First-principles data

Formula  Space group  Case  measured  Theory  Remark  Calculated energy band gap [eV]
CoPtxSn1−xF6 (x = 0.5)  R-3  disordered solid solution  -  HSE  -  3.49
MgSixGe1−xN2 (x = 0.875)  Pna21  disordered solid solution  -  HSE  -  5.35
(NixMg1−x)2GeO4 (x = 0.375)  Fd-3m  disordered solid solution  -  HSE  -  4.21
ZnxGe1−xTe (x = 0.943)  F-43m  disordered solid solution  -  HSE  -  1.75
SnxHf1−xSe2 (x = 0.889)  P-3m1  disordered solid solution  -  HSE  -  1.14
ZnxSn1−xS (x = 0.756)  F-43m  disordered solid solution  -  HSE  The cell didn't keep the structure that is given, since its atoms moved up to 1.7 Å from their sites, so its values are those of a distorted form  1.65
GaxAs1−xP (x = 0.633)  F-43m  disordered solid solution  -  HSE  The cell didn't keep the structure that is given, since its atoms moved up to 0.9 Å from their sites and it was strained by 7%, so its values are those of a distorted form  0.48
La2MgRh0.5Ti0.5O6  P21/c  random alloy  -  HSE  -  1.57
(LaxGd1−x)2O3 (x = 0.75)  P-3m1  disordered solid solution  -  HSE  -  5.34
ZrxCo1−xO2 (x = 0.938)  P21/c  disordered solid solution  -  HSE  -  2.55
AgMn(PO4)2  C2/m  -  -  r²SCAN  -  0.44
CuWxMo1−xO4 (x = 0.625)  P-1  disordered solid solution  -  HSE  -  3.32
Ba2TmCu3O6  P4/mmm  -  -  r²SCAN  4f levels left out  0.21
Sc2S0.35Se2.65  Fddd  random alloy  -  HSE  -  1.50
Mg1.762Mn0.238Si  Fm-3m  random alloy  -  HSE  -  0.46
(AgxCu1−x)2CdGeS4 (x = 0.75)  Pmn21  disordered solid solution  -  HSE  -  1.65
InxAl1−xP (x = 0.492)  F-43m  disordered solid solution  -  HSE  -  2.30
Bi8Te9  R-3m  -  -  r2SCAN+rVV10  -  0.00
GaSe1−xSx (x = 0.896)  P63/mmc  disordered solid solution  -  HSE  -  2.29
BaNiF6  R-3m  -  -  r2SCAN+U  -  2.40
Gd0.75Y1.25Ti2O7  Fd-3m  random alloy  -  HSE  -  4.47
vanadium dioxide(B)  -  -  band gap 0.6 eV (give or take 0.1, in a phase that strain holds, at an unstated temperature, by infrared spectroscopy and ellipsometry, on a twinned crystal)  r²SCAN  -  0.00
NbSiTe  P4/nmm  -  -  r2SCAN+rVV10  -  0.00
Bi0.5Tb1.5S3  Pnma  random alloy  -  HSE  4f levels left out  1.96